Q: What does HISS give for Al3Ga4P3Sb4 [R3m]?
A: The calculated direct band gap is 0.502 eV and the hole effective mass m_h* harmonically averaged over directions is 0.222 m_0.

Q: What does DD-RSH-CAM give for CaHe2TiF6 [Fm-3m] (on the lattice of CaHe2ZrF6)?
A: The calculated direct band gap is 11.99 eV.

Task: estimate the GW (G0W0@r2SCAN) result for ReLi3O4 [I-42m] (at 5 GPa).
Answer: calculated direct band gap 2.333 eV

Task: estimate the optB88-vdW result for AlLaLi2O4 [I-42m] (+2.4% biaxial strain in the (110) plane, other dimensions held).
Answer: calculated direct band gap 4.535 eV

Q: What does GLLB-SC give for B4PAs2Sb [Pmm2] (+1% biaxial strain in the (100) plane)?
A: The calculated direct band gap is 1.009 eV.

Task: estimate the r2SCAN result for AgScSrSe3 [Cmcm].
Answer: calculated direct band gap 1.445 eV

Q: What does HSEsol give for HfY2MgO6 [R-3] (on the lattice of MgLa2HfO6)?
A: The calculated direct band gap is 5.726 eV.

Task: estimate the r2SCAN result for TiMgLi2Se4 [P2/m] (on the lattice of Li2MgZrSe4).
Answer: calculated direct band gap 0.395 eV

Q: What does PBEsol give for ordered Ga0.25Al0.75N [R-3m] (-3% biaxial strain in the (0001) plane, other dimensions held)?
A: The calculated direct band gap is 4.224 eV.
Experimentally, Ga0.25Al0.75N (alloy, wurtzite, P63mc) has a band gap of 5.25 eV (film, 300 K, deep-UV photoluminescence).

Task: estimate the LC-ωPBE result for Ti4Pt4Sn3Si [Pmm2] (on the lattice of Ti4Pt4Ge3Si).
Answer: calculated direct band gap 5.764 eV

Q: What does r2SCAN give for ordered Zn0.5Hg0.5O [C2/c] (-4.5% biaxial strain in the (001) plane, other dimensions held)?
A: The calculated direct band gap is 1.540 eV.

Q: What does LDA give for ordered In0.2Al0.8P [Imm2] (+2.25% shear strain between [100] and [001])?
A: The calculated direct band gap is 1.313 eV.

Task: estimate the HSE06 result for Cd2GeS4 [I-4].
Answer: calculated direct band gap 2.816 eV

Task: estimate the HSE06 result for CuCaP [P63/mmc] (remark: doubtful).
Answer: calculated direct band gap 1.382 eV

Task: estimate the r2SCAN+D4 result for ordered GaTe0.5S0.5 [P-3m1] (+6.75% shear strain between [1-100] and [0001]).
Answer: calculated direct band gap 1.082 eV

Task: estimate the LDA result for AlIn2N3 [P-3m1] (+2.4% biaxial strain in the (0001) plane).
Answer: calculated direct band gap 1.017 eV

Q: What does r2SCAN give for SnSb2Te4 [R-3m] (-1.2% biaxial strain in the (0001) plane)?
A: The calculated direct band gap is 0.468 eV.

Task: estimate the HSE06 result for Ga6PAs5 [P3m1].
Answer: calculated direct band gap 1.470 eV

Q: What does evGW0@r2SCAN give for ordered Mg0.5Cd0.5Te [P-4m2] (-1.2% biaxial strain in the (001) plane)?
A: The calculated direct band gap is 2.811 eV.

Q: What does HSE06 give for Be2LiNaSb2 [P-3m1]?
A: The calculated direct band gap is 2.148 eV.

Task: estimate the BLYP result for Ga2CuLiSe4 [I-42m] (+0.5% uniaxial strain along [100]).
Answer: calculated direct band gap 0.565 eV

Task: estimate the HSE06 result for HgCaCl2 [R-3m] (+2.25% shear strain between [0001] and [11-20]).
Answer: calculated direct band gap 3.922 eV

Task: estimate the r2SCANh result for BeNaSb [P4/nmm].
Answer: calculated direct band gap 1.129 eV

Q: What does HSE06 give for Tl2ZnGeS4 [I-42m] (on the lattice of Tl2CdGeS4)?
A: The calculated direct band gap is 1.608 eV.

Q: What does HSE06 give for TaNaN2 [I-42d]?
A: The calculated direct band gap is 3.835 eV.

Q: What does HSE06 give for Ge5SSe3Te [R3m] (-0.5% biaxial strain in the (0001) plane)?
A: The calculated direct band gap is 0.848 eV, the E(ε) − E(0) is 0.354 meV/atom and the average of the two in-plane principal stresses (tension taken as positive) is -0.484 GPa.

Task: estimate the LDA result for SnCu4SiS6 [Cm] (-1.2% biaxial strain in the (001) plane).
Answer: calculated direct band gap 0.423 eV
In the lab, unstrained Cu2Sn0.5Si0.5S3 (alloy, Cc) shows a band gap of 1.4 eV.

Q: What does AK13 give for MoBa3O6 [C2/m] (-0.75% biaxial strain in the (001) plane)?
A: The calculated direct band gap is 2.857 eV.

Task: estimate the LDA result for ordered BaSe0.5Te0.5 [R-3m].
Answer: calculated direct band gap 1.690 eV

Q: What does HSE06 give for NaTlS5 [Cm]?
A: The calculated direct band gap is 2.471 eV.

Q: What does GLLB-SC give for Cs2SeCl4Br2 [I4/mmm] (-3% biaxial strain in the (001) plane)?
A: The calculated direct band gap is 3.866 eV.

Task: estimate the HSE06 result for MgMoN2 [P63/mmc] (+2% uniaxial strain along [0001], other dimensions held).
Answer: calculated direct band gap 2.516 eV, E(ε) − E(0) 6.568 meV/atom and longitudinal stress in uniaxial tension (+) or compression (−) 10.94 GPa